Computed values

CdMnTe2 (R3m, No. 160), (11-20) face, 6.9 Å film by PBE (remark: not the ground state) => mean nearest-neighbor separation 2.727 angstrom, extent of the slab's atomic coordinates along the surface normal 5.056 angstrom, shortest nearest-neighbor distance 2.675 angstrom
Hf2ZrTa3N6 (P3m1, No. 156), point defect S_{N} (site 6 of 6), 1 in 24 by SevenNet-l3i5 (machine-learned potential) => substitution energy 2.04 eV
LaAu (Cmcm, No. 63), point defect Li_{Au}, under -0.5% of biaxial strain in the (001) plane, 1 in 12 by PBEsol => unit-cell edge length a 3.912 angstrom, b 11.31 angstrom, lattice constant c 4.809 angstrom, average distance from the dopant site to its 9 nearest neighbors 3.156 angstrom, volumetric strain based on volume per atom 0.442 %
Ga3Al3As5N (P31m) by PBEsol => theoretical density 4.668 g/cm³, mean nearest-neighbor separation 2.222 angstrom, unit-cell edge length a 6.653 angstrom, lattice constant c 6.299 angstrom, average distance between N and its 4 nearest neighbours 1.961 angstrom, average distance between As and its 4 nearest neighbours 2.452 angstrom
Li2CrO3 (C2/c, No. 15), (001) face, 9.3 Å film by PBE => CBM depth below vacuum 3.42 eV
ordered Cd0.125Zn0.875S (P3m1, No. 156), point defect P_{S} (site 3 of 8), 12.5% P by MS2 (remark: doubtful) => total spin magnetic moment of the cell 0.363 μ_B, largest atomic spin magnetic moment 0.145 μ_B
TiCuSb (P6_3/mmc, No. 194), point defect Hf_{Ti}, 1 in 12 by PBE => D(E) averaged from about 0.4 eV below to about 0.4 eV above EF 0.951 states/eV per atom
CuPt-ordered Ga0.5Al0.5As by PET-OMat-S (machine-learned potential) => cell volume per atom 23.7 Å³ per atom
Si2P2O (Cmc2_1, No. 36), (010) face, 9.5 Å film by SevenNet-0 (machine-learned potential) => surface energy σ 0.51 J/m^2
D03 Cu3Al by PBE (remark: doubtful: the k-mesh, or the interpolation on it, may be too coarse) => D(E) averaged from about 0.4 eV below to about 0.4 eV above EF 0.266 states/eV per atom
CuAu-ordered AlGaN2 (P-4m2) by PBE => average electronic part of the relative permittivity 5.226; vs experiment: Al0.5Ga0.5N (alloy, P63mc): electronic permittivity 4.4 (film, in the basal plane, infrared ellipsometry)
ordered Cd0.5Zn0.5S (P3m1, No. 156) by PBE0 => computed largest spacing between adjacent energy levels near the Fermi level 3.076 eV, computed HOMO-LUMO gap 3.076 eV
KNaLi2Te2 (Pmma, No. 51) by PBEsol => heat of formation -1.01 eV atom⁻¹
B1 hafnium nitride, (001) face, 9.0 Å film by PBE => electron work function 2.22 eV; vs experiment: HfN (Fm-3m): work function 3.7 eV
PdTe (palladium monotelluride) (P4_2/m, No. 84), point defect Pd_{i}×, 32-atom cell by PBEsol => maximum change in position of a host atom 1.346 angstrom
MoRu3 (P63/mmc), (0001) surface, 4.3 Å film by PBEsol => electron work function 4.96 eV
CsCl-type IrAl, point defect N_{i}×, 32-atom cell, Ir-rich by PET-OMat-S (machine-learned potential) => ΔEf 3.28 eV
MgZn5O6 (P3m1, No. 156), point defect Va_{O}× (site 4 of 6), 36-atom cell, from the pure elements by r2SCAN (remark: doubtful: it includes the strain energy of another functional's geometry) => ΔEf 4.18 eV
PdNiSi2 (Pmm2, No. 25), (110) face, 4.6 Å film by LDA => electron work function 5.11 eV
HfZrSe4 (R-3m), (11-20) surface, 5.0 Å film by rev-vdW-DF2 (remark: doubtful: it includes the strain energy of another functional's geometry) => surface energy σ 0.08 J/m^2
Ti2MnCo (P4/mmm), (110) surface, 4.2 Å film by PBE => surface energy σ 2.23 J/m^2
Sc3InN4 (Cmmm), neutral In vacancy, 32-atom cell, from the pure elements by PBE (remark: doubtful: it includes the strain energy of another functional's geometry) => ΔEf 4.29 eV
NiAgAl2 (R3m, No. 160), (11-20) face, 7.1 Å film by EAM (force field) => surface energy σ 1.18 J/m^2
NaCl-type yttrium arsenide, point defect Va_{Y}×, 32-atom cell, Y-rich by PBE (remark: doubtful: it includes the strain energy of another functional's geometry) => ΔEf 6.00 eV